Calculated properties

r2SCAN + SOC run on thortveitite-type In2Si2O7, free holes (remark: The holes are so heavy that they may hop rather than move in bands, which the calculation assumes) finished: Seebeck coefficient at 300 K (doping 1e+18 per cm³) = 822 μV/K, Seebeck coefficient at 300 K (doping 1e+19 per cm³) = 623 μV/K, Seebeck coefficient at 300 K (doping 1e+20 per cm³) = 425 μV/K, Seebeck coefficient at 300 K (doping 1e+21 per cm³) = 229 μV/K
r2SCAN + SOC run on Sr3BN3 (P4/mmm), free holes (remark: The undoped crystal's own electrons and holes change the coefficient by 10 μV/K or more up to 10¹⁸ per cm³ at 900 K, and the second set's often at heavier doping and lower temperature too. Those values hang on the gap, and on giving electrons and holes the same relaxation time. r2SCAN usually makes a gap too narrow. HSE06 gives these bands a gap of 1.30 eV) finished: highest power factor over relaxation time (300 K) = 11 ×10¹⁰ W/(m K² s), highest power factor over relaxation time (600 K) = 24 ×10¹⁰ W/(m K² s), highest power factor over relaxation time (900 K) = 35 ×10¹⁰ W/(m K² s)
r2SCAN+U run on Sr2CoNbO6 (Fm-3m), at 300 K finished: cubic forces at classical thermal displacements percent of harmonic = 13, four phonon percent of heat carrying phonons scattering = 20, tunnelling percent of conductivity = 7
r2SCAN meta-GGA run on CaC2O2N2 (R3c) finished: mean linear thermal expansion (100 K) = 8.5 ppm/K, mean linear thermal expansion (200 K) = 12.3 ppm/K, mean linear thermal expansion (300 K) = 13.6 ppm/K, mean linear thermal expansion (400 K) = 14.3 ppm/K, mean linear thermal expansion (500 K) = 14.8 ppm/K
r2SCAN and HSE06 run on CuZnP4O12 (C2/c) finished: strongest infrared line = 1021 cm-1, strongest infrared line's intensity = 2314 km/mol, total infrared intensity = 13100 km/mol, highest polar longitudinal frequency = 1369 cm-1
r2SCAN meta-GGA run on BiSc3(BO3)4 (R32) finished: largest electrons' part of the Pockels coefficient = 1.26 pm/V
r2SCAN meta-GGA run on Cu6GeNbS8 (P63mc), at 300 K finished: cubic forces at classical thermal displacements percent of harmonic = 21, four phonon percent of heat carrying phonons scattering = 12, tunnelling percent of conductivity = 3
r2SCAN meta-GGA run on SrSb2O6 (P63/mcm) finished: mean phonon frequency (Sr) = 130 cm-1, mean phonon frequency (Sb) = 241 cm-1, mean phonon frequency (O) = 465 cm-1
r2SCAN meta-GGA run on Sc6SbO12 (R-3) finished: vibrational free energy (50 K) = 65 meV/atom, vibrational free energy (100 K) = 64 meV/atom, vibrational free energy (200 K) = 57 meV/atom, vibrational free energy (298 K) = 42 meV/atom, vibrational free energy (600 K) = -41 meV/atom, vibrational free energy (1000 K) = -206 meV/atom
r2SCAN meta-GGA run on HfPdGa (P-62c) finished: phonon-limited resistivity at 300 K = 220.0 μΩ cm
r2SCAN + SOC run on Ag2SnTeS2 (Cmc21) (remark: The undoped crystal's own electrons and holes change the coefficient by 10 μV/K or more up to 10¹⁸ per cm³ at 600 K and up to 10¹⁹ at 900 K, and the second set's often at heavier doping and lower temperature too. Those values, of which some even have their sign reversed, hang on the gap, and on giving electrons and holes the same relaxation time. r2SCAN usually makes a gap too narrow. HSE06 gives these bands a gap of 1.06 eV) finished: undoped carriers of each sign (300 K) = 2.1e+14 per cm³, undoped carriers of each sign (600 K) = 1.2e+17 per cm³, undoped carriers of each sign (900 K) = 1.5e+18 per cm³
r2SCAN+U and HSE06 run on Mn2FeTaO6 (R3) finished: electronic permittivity = 5.03, ionic permittivity = 20.6, refractive index = 2.24, birefringence = 0.082, reflectance below the gap = 0.147, electronic polarisability = 15.3 Å³ per formula unit
r2SCAN meta-GGA run on pseudobrookite-type MgTi2O5 finished: mean static permittivity = 21.7, mean polar phonon = 89 meV, mean phonon = 50 meV; vs measured: static permittivity 17.4 (powder, microwave dielectric measurement)
r2SCAN + SOC run on YCuW2O8 (P-1), holes (remark: The undoped crystal's own electrons and holes change the coefficient by 10 μV/K or more up to 10¹⁸ per cm³ at 900 K, and the second set's often at heavier doping and lower temperature too. Those values hang on the gap, and on giving electrons and holes the same relaxation time. r2SCAN usually makes a gap too narrow. HSE06 gives these bands a gap of 2.35 eV) finished: Seebeck coefficient at 600 K (doping 1e+18 per cm³) = 752 μV/K, Seebeck coefficient at 600 K (doping 1e+19 per cm³) = 554 μV/K, Seebeck coefficient at 600 K (doping 1e+20 per cm³) = 357 μV/K, Seebeck coefficient at 600 K (doping 1e+21 per cm³) = 166 μV/K
r2SCAN meta-GGA run on Ga(SO4)F (C2/c) finished: highest polar longitudinal frequency = 1271 cm-1
r2SCAN+U run on monazite-type LaCrO4 finished: vibrational free energy (50 K) = 67 meV/atom, vibrational free energy (100 K) = 65 meV/atom, vibrational free energy (200 K) = 53 meV/atom, vibrational free energy (298 K) = 34 meV/atom, vibrational free energy (600 K) = -59 meV/atom, vibrational free energy (1000 K) = -239 meV/atom